With DFT (r2SCAN), we obtain for H on the O site (HO) (4-fold site) in Cu2CaO3 (space group No. 59) (doped with 8.33% hydrogen) a cell parameter a of 4.174 Å, a cell length b of 9.862 Å, a lattice constant c of 3.528 Å, an average distance from the dopant site to its 2 nearest neighbors of 1.616 Å and an atomic volume change ΔΩ/Ω0 of -0.721 %.
Calculations on Nb substituting for Ti in TiRuSi (space group Pnma) (1 in 8) with BLYP yield a near-Fermi-level density of states (DOS, window half-width ≈ 0.4 eV) of 0.620 states/eV per atom.
With DFT-LDA, we obtain for Zn2Pu (space group No. 227) a near-Fermi-level density of states (DOS, window half-width ≈ 0.4 eV) of 1.813 states/eV per atom, an electron spin polarization in an energy window around EF of 68.50 % and a maximum local spin moment of 4.941 μ_B.
With hybrid DFT (HSE06), we obtain for Pt2TaZr3Ge4 (space group No. 8) (remark: doubtful: the cell and its end members may not have kept one structure) an alloy formation enthalpy from the C2/m parent compounds Zr2PtGe2 and Ta2PtGe2 of 22.88 meV per atom.
With DFT (PBEsol), we obtain for DyTlSe2 (space group R-3m) an average Fermi velocity of 0.553 10⁵ m/s, an electron spin polarization in an energy window around EF of -95.63 % and a maximum local spin moment of 4.772 μ_B.
Calculations on Cu3CaSi4O12 (space group No. 204) with B3LYP yield an average volume per atom of 8.5 Å^3/atom.
Calculations on a neutral Ti vacancy defect (VTi) (site 3 of 3) in Ru6NbTa2Ti3 (space group No. 107) (24-site supercell, all Δμ = 0 relative to the elemental phases) with hybrid DFT (HSE06) (remark: doubtful: it includes the strain energy of another functional's geometry) yield an E_f of 1.91 eV.
With DFT (PBEsol), we obtain for the (0 0 1) facet of LaLiGe2 (space group No. 62) (16.2 Å thick film) a near-Fermi-level density of states (DOS, window half-width ≈ 0.2 eV) of 0.294 states/eV per atom.
Calculations on the (0 1 0) facet of Ga3InN2Sb2 (space group No. 8) (9.5 Å thick film) with MACE-MPA-0 (machine-learned potential) yield an E_surf of 0.31 J/m².
In the lab, In0.8Ga0.2As (alloy, zinc blende, F-43m) shows a band gap of 0.51 eV (film, 300 K, photoluminescence). With PBEsol+D3(BJ), we obtain for the (11-20) facet of GaIn4As5 (space group No. 160) (8.5 Å thick film) a theoretical band gap Eg of 0.87 eV.
With DFT (r2SCAN), we obtain for In2Ag2Cu4Au (space group No. 12) a near-Fermi-level density of states (DOS, window half-width ≈ 0.4 eV) of 0.258 states/eV per atom.
Calculations on a neutral Sn vacancy defect (VSn) in SnMg2GeN4 (space group No. 7) (32-site supercell, all Δμ = 0 relative to the elemental phases) with DFT (PBEsol) yield an E_f of 8.22 eV.
Calculations on the (1 0 0) facet of ZnIr3 (space group No. 44) (5.4 Å thick film) with DFT-LDA yield a workfunction of 4.87 eV.
Calculations on the (0 1 0) facet of gallium monoxide (space group No. 71) (9.9 Å thick film) with DFT (r2SCAN) yield an E_surf of 0.60 J/m².
With MS-B86bl, we obtain for Ca2Cu4ZnGe3 (space group P-4m2) a near-Fermi-level density of states (DOS, window half-width ≈ 0.4 eV) of 0.391 states/eV per atom.
Calculations on SrHg3 (space group P63/mmc) with TM yield a near-Fermi-level density of states (DOS, window half-width ≈ 0.4 eV) of 0.497 states/eV per atom.
With rVV10, we obtain for a neutral Hf vacancy defect (VHf) (next to 2 S and 4 Se) in ZrHfS2Se2 (space group No. 10) (24-site supercell, all Δμ = 0 relative to the elemental phases) an E_f of 6.79 eV.
With HSE12s, we obtain for Al3Ru6Nb2Ti (space group No. 71) a theoretical band gap Eg of 0.00 eV.
Calculations on the (0 0 1) facet of inverse trirutile Cr2TeO6 (18.3 Å thick film) with r2SCAN+rVV10 yield a maximum local spin moment of 2.568 μ_B.
With DFT (PBEsol), we obtain for the (1 1 0) facet of ReTl2Cl2Br4 (space group No. 12) (23.0 Å thick film) (remark: not the ground state) an E_vac − E_VBM of 5.44 eV.
With r2SCAN+rVV10, we obtain for a neutral C vacancy defect (VC) in GaNi2Ca2C (space group No. 71) (24-site supercell, all Δμ = 0 relative to the elemental phases) an E_f of 1.17 eV.
When Sc3BSn (Pm-3m) is measured, a = 4.571 Å (antiperovskite). Calculations on Sc3BSn (space group No. 221) with DFT (r2SCAN) yield a cell parameter a of 4.647 Å.
Calculations on P substituting for S (site 2 of 4) in Mo3SnS4Se4 (space group P3m1) (1 in 12) with r2SCAN+rVV10 yield an energy of substitution of 1.51 eV.
Calculations on a neutral native C interstitial (C(i)) in Si6CGe5 (space group No. 6) (periodic cell with 24 atoms) with rev-vdW-DF2 (remark: doubtful: the average over energy may be far from the value at the Fermi level itself, and can even change the other way) yield a near-Fermi-level density of states (DOS, window half-width ≈ 0.4 eV) of 0.102 states/eV per atom.
With DFT-LDA, we obtain for neutral Ag on the Mg site (AgMg) in Ag2MgSiS4 (space group No. 121) (32-site supercell, all Δμ = 0 relative to the elemental phases) (remark: doubtful: it includes the strain energy of another functional's geometry) an E_f of 2.75 eV.
With DFT-LDA, we obtain for an isolated sheet of PdN2O6 (space group No. 14) (2-layer stack) an E_vac − E_VBM of 7.22 eV.
With SevenNet-0 (machine-learned potential), we obtain for SnHf4Ge (space group No. 124) an elastic stiffness coefficient c44 of 45.75 GPa, a Poisson's ratio νH in the Hill approximation of 0.363, a vL (polycrystal) of 3.694 km/s, an aggregate shear-wave velocity VS of 1.712 km/s and an elastic-constant Debye temperature TD of 207.8 K.
Calculations on the (010) surface of AgAl3 (space group Pmmn) (4.0 Å film) with DFT (PBEsol) yield a workfunction of 4.49 eV.
Calculations on Pb3Mg2Se3TeS (space group No. 44) with PET-OMat-S (machine-learned potential) (remark: doubtful: the cell and its end members may not have kept one structure) yield an alloy formation enthalpy from the Imm2 parent compounds Mg2Pb3Se3Te2 and Mg2Pb3Se3S2 of 8.437 meV per atom.
With DFT (PBEsol), we obtain for Co2LaSiP (space group No. 107) a near-Fermi-level density of states (DOS, window half-width ≈ 0.4 eV) of 0.719 states/eV per atom, an electron spin polarization in an energy window around EF of 16.61 % and a maximum local spin moment of 0.562 μ_B.
Calculations on the (10-10) facet of Al3In2PdY3 (space group No. 189) (18.5 Å thick film) with r2SCAN+SOC (remark: doubtful: it includes the strain energy of another functional's geometry) yield an E_surf of 1.22 J/m².
With hybrid DFT (HSE06), we obtain for O on the N site (ON) (next to 3 Cr and 3 Ti) in CrMo2TiN4 (space group No. 8) (1 out of 16) (remark: doubtful: the cells may differ in a second way, such as a distortion that only some of them made, so their differences needn't come from the stated change) a total spin moment per cell of 0.810 μ_B and a maximum local spin moment of 2.435 μ_B.